Calculated properties

Q: What does LDA give for rock-salt PbS?
A: The vL (polycrystal) is 3.806 km s⁻¹, the polycrystalline transverse sound velocity is 2.119 km s⁻¹ and the θD from elastic constants is 240.0 K.
When it is measured, the longitudinal speed of sound is 3460 m/s (NaCl type), the transverse speed of sound is 1900 m/s (300 K, ultrasonic pulse-echo) and the Debye temperature is 228 K.

Q: What does PBE give for Ba2AgO6I in Fm-3m (remark: doubtful)?
A: The vL (polycrystal) is 4.482 km s⁻¹, the polycrystalline transverse sound velocity is 2.151 km s⁻¹ and the θD from elastic constants is 286.5 K.

Task: estimate the PBEsol result for L12 Fe3Ni (remark: doubtful).
Answer: vL (polycrystal) 5.912 km s⁻¹, polycrystalline transverse sound velocity 3.323 km s⁻¹ and θD from elastic constants 502.0 K

Q: What does GFN1-xTB (tight binding) give for W?
A: The vL (polycrystal) is 5.135 km s⁻¹, the polycrystalline transverse sound velocity is 2.807 km s⁻¹ and the θD from elastic constants is 361.7 K.
Experiment gives W (Im-3m) a longitudinal speed of sound of 5410 m/s, a transverse speed of sound of 2890 m/s, or 2.89 km/s (298 K, annealed) and a Debye temperature of 383 K (A2).

Q: What does GFN1-xTB (tight binding) give for Ag in Fm-3m?
A: The vL (polycrystal) is 3.897 km s⁻¹, the polycrystalline transverse sound velocity is 1.578 km s⁻¹ and the θD from elastic constants is 199.6 K.
In the lab, Ag (Fm-3m) shows a longitudinal speed of sound of 3.65 km/s (polycrystal, 295 K), a transverse speed of sound of 1610 m/s, or 1.61 km/s (298 K) and a Debye temperature of 215 K (fcc).

Q: What does MACE-MPA-0 (machine-learned potential) give for PbSrTi2O6 in Fm-3m?
A: The vL (polycrystal) is 6.829 km s⁻¹, the polycrystalline transverse sound velocity is 3.858 km s⁻¹ and the θD from elastic constants is 551.6 K.

Q: What does PET-MAD-S 1.6 (machine-learned potential) give for PbZrO3 in Pm-3m (5 GPa)?
A: The vL (polycrystal) is 6.146 km s⁻¹, the polycrystalline transverse sound velocity is 3.312 km s⁻¹ and the θD from elastic constants is 457.0 K.

Q: What does PBE give for IrCo2Al in P4/mmm?
A: The vL (polycrystal) is 5.294 km s⁻¹, the polycrystalline transverse sound velocity is 2.807 km s⁻¹ and the θD from elastic constants is 404.9 K.

Q: What does MACE-MPA-0 (machine-learned potential) give for In4Sb3P in P-43m (in the In4As3P lattice)?
A: The vL (polycrystal) is 4.016 km s⁻¹, the polycrystalline transverse sound velocity is 1.378 km s⁻¹ and the θD from elastic constants is 152.0 K.

Q: What does SevenNet-l3i5 (machine-learned potential) give for α-Fe?
A: The vL (polycrystal) is 4.704 km s⁻¹, the polycrystalline transverse sound velocity is 2.649 km s⁻¹ and the θD from elastic constants is 388.9 K.
Measurements on it find a longitudinal speed of sound of 5.97 km/s (polycrystal, 300 K, inelastic X-ray scattering), a transverse speed of sound of 3.2 km/s (isotropic average) and a Debye temperature of 453 K (calorimetric, fitted to heat capacity curve).

Task: estimate the PET-OMAD-S (machine-learned potential) result for Rb2AgInBr6 in Fm-3m.
Answer: vL (polycrystal) 3.017 km s⁻¹, polycrystalline transverse sound velocity 1.518 km s⁻¹ and θD from elastic constants 159.6 K

Task: estimate the PET-OMat-S (machine-learned potential) result for double perovskite Cs2AgInBr6 in Fm-3m.
Answer: vL (polycrystal) 2.711 km s⁻¹, polycrystalline transverse sound velocity 1.360 km s⁻¹ and θD from elastic constants 138.5 K

Q: What does PBEsol give for CuAu-ordered GaAlAs2?
A: The vL (polycrystal) is 5.298 km s⁻¹, the polycrystalline transverse sound velocity is 3.029 km s⁻¹ and the θD from elastic constants is 353.3 K.

Task: estimate the SevenNet-0 (machine-learned potential) result for IrIn6Sn2O8 in Fm-3m.
Answer: vL (polycrystal) 4.102 km s⁻¹, polycrystalline transverse sound velocity 1.657 km s⁻¹ and θD from elastic constants 218.6 K

Task: estimate the MACE-MPA-0 (machine-learned potential) result for quaternary Heusler MnFeCoSi.
Answer: vL (polycrystal) 5.972 km s⁻¹, polycrystalline transverse sound velocity 3.292 km s⁻¹ and θD from elastic constants 491.2 K

Task: estimate the MACE-MPA-0 (machine-learned potential) result for YHg in Pm-3m.
Answer: vL (polycrystal) 3.189 km s⁻¹, polycrystalline transverse sound velocity 1.597 km s⁻¹ and θD from elastic constants 180.2 K